First-principles data

Calculations on CdI2-type hafnium disulphide with r2SCAN+rVV10 yield an atomic volume of 22.4 Å³/atom.
Calculations on GeSi2 in Imm2, No. 44 with AM05 yield an atomic volume of 21.0 Å³/atom.
With DFT (PBE), we obtain for Pb2Bi2Te5 in R3m, No. 160 (remark: doubtful: it includes the strain energy of another functional's geometry) a heat of formation of -0.27 eV/atom. As measured, Pb2Bi2Te5 (P-3m1) has a formation enthalpy of -225 kJ/mol.
With vdW-DF-cx, we obtain for niobium subcarbide in Pnma, No. 62 (-0.8% axial strain in the [010] direction) an atomic volume of 13.8 Å³/atom.
Calculations on Ge3Si13 in Cm with GFN1-xTB (tight binding) yield a calculated band gap of 0.44 eV.
With DFT (PBEsol), we obtain for double perovskite Ba2ScTaO6 a calculated band gap of 3.08 eV. When Ba2ScTaO6 (Fm-3m) is measured, the band gap is 4.66 eV (powder, diffuse reflectance).
Calculations on PbZnSSe in P3m1, No. 156 with HSE06@PBE yield a calculated band gap of 0.80 eV.
Calculations on cesium hexaiodostannate(IV) in Fm-3m, No. 225 with DFT (PBEsol) yield a cell parameter a of 11.55 Å, a volumetric mass density of 4.933 g/cc and a mean nearest-neighbour (NN) spacing of 3.142 Å. In the lab, it shows a = 11.628 Å (cubic, powder, 298 K, XRD Rietveld refinement).
With PET-OMat-S (machine-learned potential), we obtain for LaLuY2O6 in Pm an atomic volume of 14.2 Å³/atom.
With DFT (PBEsol), we obtain for PtCo3GeSi3 in Pm, No. 6 (remark: doubtful) an average DOS within approximately ±0.2 eV of the Fermi level of 0.339 states/eV per atom.
Calculations on Sr2PbTi3O9 in P4/mmm, No. 123 (at a pressure of 8 GPa) with PET-OMat-S (machine-learned potential) yield an atomic volume of 11.8 Å³/atom.
With DFT (PBEsol), we obtain for FePt3Ni2 in P2/m (-0.8% biaxial strain in the (001) plane) a net magnetic moment μ of 0.86 μ_B/atom.
Calculations on Ga2YN3 in Immm, No. 71 (in the Sc2YN3 lattice) with hybrid DFT (HSE06) (remark: doubtful: the step to a band edge, which was taken from another method's bands, may not hold here) yield a calculated band gap of 0.92 eV.
Calculations on Cd4SnS6 in Cc with PET-OMat-S+D3(BJ) (machine-learned potential) (remark: without LO-TO splitting) yield a highest optical phonon frequency at Γ of 395 cm⁻¹.
Calculations on AlB3N4 in Imm2, No. 44 (at a pressure of 2 GPa) with PBE+D3(BJ) yield a conduction-band effective mass of 0.71 m₀.
Calculations on SrAlSn in P-6m2, No. 187 (in the SrAlGe lattice) with BLYP yield an average DOS within approximately ±0.2 eV of the Fermi level of 0.379 states/eV per atom and a mean Fermi velocity ⟨v_F⟩ of 6.056 10⁵ m/s.
With rVV10, we obtain for Ga2B2N3As in Pmm2, No. 25 (in the Al2B2N3As lattice) a mean nearest-neighbour (NN) spacing of 1.698 Å and a mean bond length between the Ga site and its 3 nearest neighbours of 1.766 Å.
Calculations on ScAl3O6 in R3, No. 146 (-0.5% isotropic strain within the (0001) plane) with MACE-MPA-0 (machine-learned potential) yield an atomic volume of 9.4 Å³/atom.
Calculations on a 2D form of W2SSe3 (uniaxially strained in-plane by +1.6%, normal to a shortest lattice vector, remaining dimensions unchanged) with DFT (r2SCAN) yield a calculated band gap of 1.59 eV.
With SevenNet-l3i5 (machine-learned potential), we obtain for Fe2IrGa in Fm-3m, No. 225 an elastic constant C11 of 147.0 GPa, an elastic constant C12 of 198.1 GPa and an elastic constant C44 of 62.95 GPa.
Calculations on TaW2Mo3C6 in P3m1, No. 156 (+1.5% isotropic strain within the (0001) plane) with DFT (r2SCAN) yield a strain along the (0001) plane normal of -0.533 %.
With SCAN, we obtain for rock salt scandium monosulphide in Fm-3m, No. 225 an average DOS within approximately ±0.2 eV of the Fermi level of 0.513 states/eV per atom and a mean Fermi velocity ⟨v_F⟩ of 7.542 10⁵ m/s.
Calculations on rubidium copper trifluoride in Pm-3m, No. 221 (in the RbFeF3 lattice) with DFT (PBEsol) yield a mean nearest-neighbour (NN) spacing of 2.239 Å and a mean bond length between the Cu site and its 6 nearest neighbours of 2.067 Å.
Calculations on vanadium disilicide in I4/mmm, No. 139 with DFT (PBEsol) yield an average DOS within approximately ±0.2 eV of the Fermi level of 0.404 states/eV per atom, a mean Fermi velocity ⟨v_F⟩ of 5.028 10⁵ m/s and a relative energy E_rel (reference: P6422 structure) of 67.40 meV per atom.